- K4AgAuBi2 in C2/m, monoclinic, (100) plane strained biaxially by +1%: DFT-PBEsol CBM effective mass 0.22 m₀
- CsBa2PI2 in P-6m2, hexagonal, shear strain of +3.38% between the [0001] and [11-20] directions: DFT (LDA) ⟨dNN⟩ 3.354 angstrom, shortest bond length from P to its first coordination sphere 3.137 angstrom, longest center-to-vertex distance in the P coordination polyhedron 3.188 angstrom
- strontium titanate in Imma, orthorhombic, [100] axis strained uniaxially by -1%: rigid-ion Morse (force field) (remark: doubtful) volume 12 Å³ per atom; vs measured: unstrained SrTiO3 (Pm-3m): volume = 11.91 Å³/atom (diffraction)
- NaCl-type tin selenide, [001] axis strained uniaxially by -1.5%: DFT-PBE volume 27 Å³ per atom; vs measured: unstrained SnSe (Fm-3m): volume = 27.27 Å³/atom (diffraction)
- ordered Hf0.75Zr0.25O2 in I-42m, tetragonal, [001] axis strained uniaxially by -1%: PW91 (remark: doubtful) hole effective mass mh* harmonically averaged over directions 1.886 m₀
- MgCd2Zn3O6 in P3m1: DFT-PBE a-axis length 3.388 angstrom, c-axis lattice parameter 16.68 angstrom, mass per unit volume 5.420 g cm⁻³, ⟨dNN⟩ 2.025 angstrom
- BiIn2GaSe6 in R3, +5.4% shear strain between [11-20] and [0001]: DFT-PBE strain energy 3.758 meV/atom, shear stress τ 0.809 GPa
- SrCaCd4As4 in C2/m: DFT-r2SCAN hole effective mass mh* harmonically averaged over directions 0.133 m₀